DFT results

We ran PBEsol on tetragonal TaO2F (P4/mmm, no. 123) (+1.5% [110] uniaxial strain) and found that its strain energy is 2.113 meV/atom and its uniaxial normal stress (compression negative) is 3.156 GPa.

We ran r2SCAN on Zr2TaNbN4 (P-6m2) and found that its theoretical Eg is 0.00 eV.

We ran r2SCAN+rVV10 on Ge4SSe3 (Pm) (at 6 GPa) and found that its theoretical Eg is 0.31 eV. As measured, GeS0.25Se0.75 (alloy, Pnma) has a band gap of 1.27 eV (nanostructure, diffuse reflectance).

When orthorhombic CdZnTe2 (cadmium zinc telluride) (Pmm2, no. 25) ((001)-plane biaxial strain: +1.5%) is calculated with PBEsol, the reciprocal of the direction-averaged inverse hole effective mass is 0.150 m_e.

We ran GFN1-xTB (tight binding) on trigonal SnSi5 (tin silicide) (P3m1, no. 156) and found that its elastic modulus C44 is 30.61 GPa.

When orthorhombic BaZrTe6 (barium zirconium telluride) (Amm2, no. 38) (ε_biax = +1.5% in the (001) plane, all other strains zero) is calculated with PBE+D3(BJ), the strain energy is 5.245 meV/atom and the mean biaxial stress (tension positive) is 1.781 GPa.

We ran PBEsol on rhombohedral Sb (R-3m, no. 166) ((0001)-plane biaxial strain: -0.5%) and found that its volume per atom is 29.7 A^3/atom. Measurements on unstrained Sb (R-3m) find a volume of 29.99 Å³/atom (78 K, diffraction).

We ran PBEsol on Ca2LaCP (P4mm) (+0.75% biaxial strain in the (001) plane) and found that its volume per atom is 24.7 A^3/atom.

When 2H-InCuO2 is calculated with CHGNet 0.3.0 (machine-learned potential), the volume per atom is 14.1 A^3/atom. In the lab, InCuO2 (R-3m) shows a volume of 13.60 Å³/atom (diffraction).

We ran MACE-MPA-0 (machine-learned potential) on monoclinic Sn2Ge3Si3 (Cm, no. 8) (+0.8% [001] uniaxial strain) and found that its volume per atom is 24.9 A^3/atom.

We ran PBEsol on rhombohedral Mg6ZnS7 (magnesium zinc sulfide) (R-3m, no. 166) and found that its me* is 0.40 m_e.

When rhombohedral GaBAsSb (R3m, no. 160) is calculated with PBE+D3, the me* is 0.31 m_e.

We ran MACE-MPA-0+D3(BJ) (machine-learned potential) on LaCuOSe (P4/nmm) (-1.6% biaxial strain in the (001) plane) and found that its volume per atom is 17.4 A^3/atom. When unstrained LaCuOSe (P4/nmm) is measured, the volume is 18.19 Å³/atom (diffraction).

We ran LDA on GeSiO4 (Cmmm) and found that its enthalpy of formation is -2.61 eV/atom.

When monoclinic CrCsP2Se7 (C2, no. 5) (+0.5% [100] uniaxial strain) is calculated with PBE, the magnetization M is 0.27 μB/atom.

When orthorhombic intermetallic CoNiCu2 (Pmm2, no. 25) (-1% [100] uniaxial strain) is calculated with PBE, the longest Cu–X distance (X = first-shell neighbor) is 2.636 Å.